Computed values

crystal, space group, theory, remark, result, experimental value
Bi2WO6, Pca21, r2SCAN, -, formation energy -1.8 eV/atom, formation enthalpy -1441 kJ/mol (oxide-melt solution calorimetry)
CsCl-type TmCd, Pm3̄m, r2SCAN+rVV10, -, bulk modulus 70 GPa, -
Be, P6₃/mmc, LDA, -, bulk modulus 132 GPa, bulk modulus 115.1 GPa
NaBa₄Sb₃O₁₂, Im3̄m, PBE, "of the electrons alone, at long wavelengths", refractive index 2.10; birefringence 0.000, -
Ti2GeC MAX phase, P63/mmc, r2SCAN, -, elastic constant C33 315 GPa; elastic constant C44 125 GPa; elastic constant C66 111 GPa, -
CsCl-type TlI, -, r2SCAN+D4, -, volume 38 Å³/atom, volume 36.99 Å³/atom (diffraction)
orthorhombic HoCoO₃, -, BLYP, 4f levels left out, calculated least direct gap 0.49 eV, -
Sr₂Si₅N₈, Pmn2₁, HSE06, -, formation energy -1.3 eV/atom, -